DFT results

| Formula | Space group | System | Method | Remark | Calculated band-gap energy [eV] | observed |
|---|---|---|---|---|---|---|
| monoclinic AgAl$_{2}$O$_{3}$I | No. 8 | - | HSE | doubtful | 0.30 | - |
| orthorhombic Cs$_{2}$Pd$_{2}$PtSe$_{4}$ | No. 69 | - | GGA-PBEsol | - | 1.04 | - |
| TlSe-type TlInTe$_{2}$ | - | under an applied pressure of 1.5 GPa | r²SCAN | - | 0.66 | TlInTe2 (I4/mcm) at ambient pressure: band gap 0.86 eV (indirect) |
| monoclinic Al$_{2}$BiSbTe$_{4}$ | No. 10 | - | HSEsol | - | 0.00 | - |
| berndtite (SnS$_{2}$) | No. 164 | ε$_{biax}$ = +1.6% in the (10$\bar{1}$0) plane | HSE06+D3 | - | 2.40 | unstrained SnS2 (P-3m1): band gap 2.28 eV (single crystal, 300 K, indirect, XPS and IPES) |
| rhombohedral LiPbNO | No. 160 | - | B1WC | - | 0.72 | - |
| tetragonal LiO | No. 136 | - | DD-RSH-CAM | - | 8.80 | LiO (P63/mmc): optical gap 3.0 eV (powder, 295 K, UV/Vis diffuse reflectance) |
| monoclinic SrZrSi$_{2}$O$_{7}$ | No. 5 | ε$_{biax}$ = +1% in the (001) plane | HSEsol | - | 6.35 | - |
| cubic LaH$_{2}$ | - | (110) biaxial strain, ε$_{∥}$ = +3%, ε$_{⊥}$ = 0 | r2SCAN+D4 | - | 0.00 | unstrained LaH2 (Fm-3m): band gap 0 eV (a metal, no gap) |
| ZrV2Al2 | P4/mbm | on the lattice of ZrTi2Al2 | vdW-DF2 | - | 0.00 | - |
| Cr2Ir | Cmcm | - | HISS | - | 0.00 | - |
| tetragonal In$_{2}$AlN$_{3}$ | No. 119 | (001) biaxial strain, ε$_{∥}$ = +1.5%, ε$_{⊥}$ = 0 | GW (G₀W₀@r2SCAN) | - | 1.28 | - |
| NaTlZnS2 | C2/m | on the lattice of NaTlCdS2 | DD-r2SCANH+SOC | - | 2.55 | - |
| Ba2CuAgO3 | Cm | - | HSE | - | 3.19 | - |
| open-framework Si (Si24) | No. 63 | ε = +1.6% along [010], all other strain components zero | BEEF-vdW | - | 0.71 | unstrained Si (Si24, orthorhombic, Cmcm): band gap 1.3 eV (direct, approximate value) |
| monoclinic CsScTe$_{2}$ | No. 15 | - | r²SCAN | - | 1.68 | - |
| Be3Cd2Zn2S7 | R3m | on the lattice of Be3Cd2Zn2Se7 | HSE | - | 2.60 | - |
| tetragonal BSi$_{2}$As | No. 122 | ε$_{biax}$ = -0.75% in the (001) plane | r²SCAN | - | 0.26 | - |
| monoclinic Pd$_{2}$Cu$_{3}$ | No. 12 | - | HSE | - | 0.00 | - |
| rhombohedral SrTiF$_{6}$ | No. 166 | - | HSE | - | 6.64 | - |
| rhombohedral ordered Mg$_{0.25}$Hg$_{0.75}$S$_{0.5}$Se$_{0.5}$ | No. 160 | - | AM05 | - | 0.00 | - |
| monoclinic ordered Sn$_{0.25}$Ge$_{0.75}$Se$_{0.75}$Te$_{0.25}$ | No. 6 | ε$_{biax}$ = -1.6% in the (001) plane | HSE | - | 0.72 | - |
| tetragonal Hg$_{3}$SeTe$_{2}$ | No. 115 | - | r2SCANh | - | 0.00 | - |
| GaVO4 | I-4 | at 4 GPa | GGA-PBEsol | doubtful: it relaxed to a cell whose proportions differ from the given one's by over 8% | 3.08 | - |
| orthorhombic PbSnSeS | No. 25 | ε$_{biax}$ = +3% in the (100) plane | BEEF-vdW | - | 0.18 | - |
| SbPO4 | Cmcm | - | DD-r2SCANH | - | 6.28 | - |
| CaZr2TeO8 | Cmmm | +3% biaxial strain in the (001) plane, other dimensions held | HSE | - | 3.56 | - |
| tetragonal NaLiAg$_{2}$HfS$_{4}$ | No. 111 | ε$_{biax}$ = +2% in the (001) plane | DSH | - | 3.80 | - |
| trigonal ScInGaN$_{3}$ | No. 156 | under an applied pressure of 3 GPa | SCAN0 | - | 3.88 | - |
| As2STeSe | P2/m | - | HSE | - | 0.81 | - |
| rhombohedral HfNbC$_{2}$ | No. 160 | at the lattice parameters of TiNbC$_{2}$ | HSE | - | 0.00 | - |
| Mg2Hg2Se3Te | P3m1 | +2% biaxial strain in the (0001) plane, other dimensions held | GW (G₀W₀@HSE06) | - | 0.96 | - |